Calculations on a neutral silicon-site vacancy (site 2 of 4) in CoNi3Si8 in C2/m (pure-element reservoirs, 36-atom supercell) with DFT (LDA) (remark: doubtful: it includes the strain energy of another functional's geometry) yield a formation energy of 1.7 eV.
With DFT (LDA), we obtain for silicon on the arsenic site in InGaAsSb in P3m1 (on 1 of 9 sublattice sites) a lattice constant a of 4.218 Å, a lattice constant c of 7.136 Å, a mean distance from the doped site to its 4 nearest neighbours of 2.468 Å and a change in volume per atom of -0.944 %.
Calculations on a neutral Ge vacancy (next to 3 C) in Ge3C in P63mc (32-atom cell, Ge-rich) with DFT (PBEsol) yield a formation energy of -0.1 eV.
With DFT (PBEsol), we obtain for FeAlF5(1 0 0) in Immm (film thickness 5.4 Å) a mean distance to the nearest neighbour of 1.818 Å, a distance between the film's outermost nuclei of 4.254 Å and a shortest distance between two atoms of 1.736 Å.
With DFT (PBE), we obtain for a neutral gallium-on-lutetium antisite in LuFeGaO4 in R3m (28-site supercell) a density of states within about 0.4 eV of the Fermi level of 0.383 states/eV per atom, a spin polarisation near the Fermi level of -94.33 %, a net spin moment of the cell of 16.25 μB and a largest spin moment on one atom of 3.594 μB.
Calculations on CdHfO3 in R32 with DFT (PBE) yield a lattice constant a of 5.628 Å and a lattice constant c of 14.79 Å.
Calculations on a freestanding sheet of 4H-SnS2 (layer count 5) with DFT (LDA) (remark: doubtful) yield an ionization potential of 6.5 eV. When SnS2 (P-3m1) is measured, the ionisation energy is 6.44 eV (single crystal, 300 K, slight surface contamination, possible band bending, XPS).
Calculations on a neutral carbon-on-germanium antisite (site 3 of 7) in Ge7C in P3m1 (32-site supercell) with DFT (PBEsol) yield a density of states within about 0.4 eV of the Fermi level of 0.160 states/eV per atom.
Calculations on ordered Ga0.25Al0.75N(0 1 0) in Cm (film thickness 6.3 Å) with DFT (PBEsol) yield a mean distance to the nearest neighbour of 1.832 Å, a distance between the film's outermost nuclei of 4.781 Å and a shortest distance between two atoms of 1.789 Å.
Calculations on CoNi2Si6(1 0 0) in Immm (film thickness 7.5 Å) with DFT (r2SCAN) (remark: doubtful) yield a density of states within about 0.2 eV of the Fermi level of 0.232 states/eV per atom.
Calculations on a freestanding sheet of WO2 in P6_3/mmc (layer count 4) with DFT (PBE) yield a calculated band gap of 1.1 eV.
With DFT (PBEsol), we obtain for VNiSi(1 1 0) in F-43m (film thickness 5.7 Å) a surface energy of 2.2 J/m2.
Calculations on TaSi2(0 0 1) in I4/mmm (film thickness 16.3 Å) with DFT (r2SCAN) yield a density of states within about 0.2 eV of the Fermi level of 0.283 states/eV per atom.
Calculations on NbW2MoSe8 in P-6m2 with r²SCAN+D3(BJ) yield a density of states within about 0.4 eV of the Fermi level of 0.225 states/eV per atom.
With DFT (PBE), we obtain for Hf2Zr3MoN6 in Pm a density of states within about 0.4 eV of the Fermi level of 0.374 states/eV per atom.
Calculations on a neutral germanium-site vacancy in GeSi2N4 in Cc (28-site supercell) with DFT (PBEsol) yield a calculated widest gap near the Fermi level of 2.668 eV and a calculated gap between filled and empty levels of 0.000 eV.
With DFT (LDA), we obtain for ScNi6C2TeS in Pm a volume of 13 Å³/atom.
Calculations on CoAgAl2(1 1 0) in P4/mmm (film thickness 8.1 Å) with DFT (PBEsol) (remark: doubtful) yield a spin polarisation near the Fermi level of -5.60 % and a largest spin moment on one atom of 0.073 μB.
Calculations on In3AlGa2N6 in Cm with GFN1-xTB (tight binding) yield a volume of 15 Å³/atom.
Calculations on La3YAl8 in P-4m2 with PET-OMAD-S (machine-learned potential) yield a formation energy of -0.5 eV/atom.
Calculations on BiSb3Te6 in Pm with PET-MAD-S 1.6+D3(BJ) (machine-learned potential) yield a bulk modulus of 28 GPa. Experiment gives BiSb3Te6 (alloy, R-3m) a bulk modulus of 39 GPa (ultrasonic pulse-echo).
With PET-MAD-S 1.6 (machine-learned potential), we obtain for AlBSb2(11-20) in R3m (film thickness 4.0 Å) a surface energy of 0.5 J/m2.
Calculations on SnO2(0001) in P3_221 (film thickness 8.3 Å) with hybrid DFT (HSE06) yield an ionization potential of 8.6 eV. Experimentally, SnO2 (P42/mnm) has an ionisation energy of 8.6 eV.
Calculations on A-type Y2O3 in P-3m1 with DFT (LDA) yield a calculated band gap of 4.1 eV. When Y2O3 (Ia-3) is measured, the band gap is 5.6 eV (approximate value).
With PBEsol+D3(BJ), we obtain for ordered In0.5Al0.5As(10-10) in P-3m1 (film thickness 6.7 Å) (remark: doubtful: it includes the strain energy of another functional's geometry) a surface energy of 1.0 J/m2.
Calculations on Li in R-3m with DFT (PBEsol) yield a density of states within about 0.4 eV of the Fermi level of 0.484 states/eV per atom, a Drude plasma energy (mean over directions) of 6.729 eV, a Drude plasma energy (in the basal plane) of 6.735 eV, a Drude plasma energy (along c) of 6.717 eV, a resistivity times mean free path, ρλ (mean over directions) of 9.360 10⁻¹⁶ Ω m² and a resistivity times mean free path, ρλ (in the basal plane) of 9.356 10⁻¹⁶ Ω m². Experiment gives Li (Im-3m) a plasma energy of 6.4 eV (by fitting optical data) and a plasma energy of 6.4 eV (Drude fit to optical data).
Calculations on PrNi2B2C in I4/mmm with DFT (r2SCAN) yield a magnetic moment of 0.4 μB/atom.
With DFT (PBE), we obtain for IrNiGe2(1 0 0) in Pmn2_1 (film thickness 7.3 Å) a mean distance to the nearest neighbour of 2.401 Å, a distance between the film's outermost nuclei of 5.597 Å and a shortest distance between two atoms of 2.357 Å.
Calculations on Zn3Ga2GeO8 in Cm with PBE+D3(BJ) (remark: doubtful: it includes the strain energy of another functional's geometry) yield a formation energy of -1.6 eV/atom.
Calculations on ordered Sn0.25Si0.75 in I-42d with PET-OMAD-S (machine-learned potential) yield a formation energy of 0.3 eV/atom.
Calculations on a neutral Si interstitial in ZnSiN2 in P3m1 (under -0.75% of biaxial strain in the (0001) plane (on the ordered crystal's own axes), 36-atom cell) with HSE06@PBE yield a calculated widest gap near the Fermi level of 1.490 eV and a calculated gap between filled and empty levels of 1.490 eV.
Calculations on ordered Mg0.5Zn0.5O in Pmn2_1 with MACE-MPA-0 (machine-learned potential) yield a volume of 12 Å³/atom.